Computed values

Calculations on AuCuZr4 (P4/mmm) with DFT (r2SCAN) yield an ε_2^inter(0.5 eV) of 66, an ε_2^inter(0.75 eV) of 57, an ε_2^inter(1 eV) of 33, an ε_2^inter(1.25 eV) of 30, an ε_2^inter(1.5 eV) of 31 and an ε_2^inter(2 eV) of 23.
Calculations on Tm4Si2O7S3 (I41/amd) with hybrid DFT (HSE06) (remark: 4f levels left out) yield a theoretical min. direct gap of 3.65 eV.
Calculations on Sr2CaMoO6 (Fm-3m) with DFT (r2SCAN) yield a n(Mo 4d) per atom summed over filled states of 3.3, a centroid of the occupied Mo 4d PDOS (E_VBM = 0) of -4.22 eV, a n(O 2p) per atom summed over filled states of 5.1 and a centroid of the occupied O 2p PDOS (E_VBM = 0) of -1.92 eV.
With r2SCAN+rVV10, we obtain for LaP (P6_3/mmc) a volume-normalised absorption cross-section of a small spherical particle in water over 400–700 nm of 8.8 μm²/μm³ and a volume-normalised absorption cross-section of a small spherical particle in water over 700–1350 nm of 4.9 μm²/μm³.
With r2SCAN+rVV10, we obtain for C10H4Ba2O9 (C2/c) a conduction-band density-of-states effective mass of 5.5 m_e, a N_c at 300 K of 3.2e+20 cm^-3, an energy separation to the next conduction band of 0.53 eV, an effective mass of a hole (m*_h) of 3.8 m_e, an effective hole mass for density of states calculations of 6.5 m_e and a valence band effective density of states N_v at 300 K of 4.1e+20 cm^-3.
Calculations on Na3N (Pnma) with DFT (r2SCAN) yield an average volume per atom of 17.8 A^3/atom. Experiment gives Na3N (Pm-3m) a volume of 26.37 Å³/atom (293 K, diffraction).
Calculations on CsGdMnO3 (Cmcm) with hybrid DFT (HSE06) yield a theoretical VBM–CBM gap of 3.04 eV.
Calculations on O10Rh3Sr4 (I4/mmm) with hybrid DFT (HSE06) yield a theoretical VBM–CBM gap of 0.00 eV.
With DFT (r2SCAN), we obtain for Sr2CuGa (P21/m) a volume-normalised absorption cross-section of a small spherical particle in water over 400–700 nm of 29 μm²/μm³ and a volume-normalised absorption cross-section of a small spherical particle in water over 700–1350 nm of 7.1 μm²/μm³.
Calculations on Ag2Br6Cs2Pd (C2/m) with r2SCAN+rVV10 shifted to the HSE06 gap yield a principal refractive index at 589 nm (37° from a) of 1.90, a n (λ = 589 nm, E at 45° to c) of 2.24 and a b-axis refractive index at 589 nm of 2.24.
Calculations on Fe4Hf5Sc (P4/mmm) with DFT (r2SCAN) yield a bandgap calculated with spin–orbit coupling (SOC) of 0.00 eV.
Calculations on Ag2Au9In (P4/mmm) with DFT (r2SCAN) (remark: metallic, and in good metals electrons carry most of the heat) yield a B/G of 7.80, a longitudinal sound velocity of 3.12 km/s, a transverse speed of sound of 1.03 km/s, a mean acoustic wave velocity of 1.17 km/s, a θ_D of 134 K and a κ_L,min of 0.42 W/(m K).
With DFT (r2SCAN), we obtain for MoVW2 (Immm) an average volume of vanadium atoms by Bader partitioning of 10.4 Å³, an average volume of tungsten atoms by Bader partitioning of 17.1 Å³ and an average volume of molybdenum atoms by Bader partitioning of 16.0 Å³.
With DFT (r2SCAN), we obtain for Hf3P2Sb2Ti (P3m1) an average volume of hafnium atoms by Bader partitioning of 14.3 Å³, an average volume of titanium atoms by Bader partitioning of 10.7 Å³, an average volume of antimony atoms by Bader partitioning of 30.0 Å³ and an average volume of phosphorus atoms by Bader partitioning of 22.9 Å³.
With DFT (r2SCAN), we obtain for AlCr3VS8 (R3m) an electron effective mass of 2.80 m_e.
With r2SCAN+rVV10, we obtain for C14H16N2S2 (P2_1/c) a V_zz at the N nucleus of -8.82 ×10²¹ V/m², an asymmetry parameter of the electric field gradient at N of 0.10, an unsigned quadrupole coupling constant (QCC) of N of 4.36 MHz, a highest nuclear quadrupole resonance frequency of nitrogen of 3.38 MHz, a V_zz at the S nucleus of 15.9 ×10²¹ V/m² and an asymmetry parameter of the electric field gradient at S of 0.41.
Calculations on Mg6O8Si (Fm-3m) with DFT (r2SCAN) yield a V_zz at the Mg nucleus of 0.97 ×10²¹ V/m², an asymmetry parameter of the electric field gradient at Mg of 0.46, an unsigned quadrupole coupling constant (QCC) of Mg of 4.65 MHz, a highest nuclear quadrupole resonance frequency of magnesium of 1.34 MHz and a V_zz at the Si nucleus of 0.00 ×10²¹ V/m².
With DFT (r2SCAN), we obtain for CuRuZn (P4/nmm) an ε_2^inter(0.5 eV) of 33, an ε_2^inter(0.75 eV) of 31, an ε_2^inter(1 eV) of 37, an ε_2^inter(1.25 eV) of 43, an ε_2^inter(1.5 eV) of 51 and an ε_2^inter(2 eV) of 35.
Calculations on LiMn2O6Sn (P1) with r2SCAN+U shifted to the HSE06 gap yield a theoretical absorption onset energy minus bandgap of 0.41 eV, a lowest photon energy with direct absorption coefficient α_dir ≥ 10 μm⁻¹ of 2.15 eV, a direct absorption coefficient at 589 nm of 6.8 per μm and a limiting efficiency of a 0.5-micrometre-thick solar cell based on the direct absorption spectrum of 20.3 %.
With hybrid DFT (HSE06), we obtain for BiCuGe2S6 (C2/c) a theoretical min. direct gap of 1.99 eV, a bandgap calculated with spin–orbit coupling (SOC) of 1.40 eV and a theoretical minimum direct band gap with spin-orbit coupling of 1.53 eV.
Calculations on FeSe3U (Cmcm) with DFT (r2SCAN) yield a Bader partial charge averaged over Fe sites of 1.00 e, a Bader partial charge averaged over U sites of 1.96 e and a Bader partial charge averaged over Se sites of -0.99 e.
With DFT (r2SCAN), we obtain for In4Mg7Sr3 (C2/m) a bulk modulus B of 36 GPa.
With DFT (r2SCAN), we obtain for CaSc4Se5 (C2/m) a worst-axis ρ_0λ of 37.8 ×10⁻¹⁶ Ω m².
With DFT (r2SCAN), we obtain for Pt7Ru (Fm-3m) (remark: metallic, and in good metals electrons carry most of the heat) an electronic thermal conductivity from the Wiedemann–Franz law at 300 K of 33 W/(m K), a B/G of 3.71, a longitudinal sound velocity of 4.20 km/s, a transverse speed of sound of 1.87 km/s, a mean acoustic wave velocity of 2.11 km/s, a θ_D of 254 K and a κ_L,min of 0.72 W/(m K).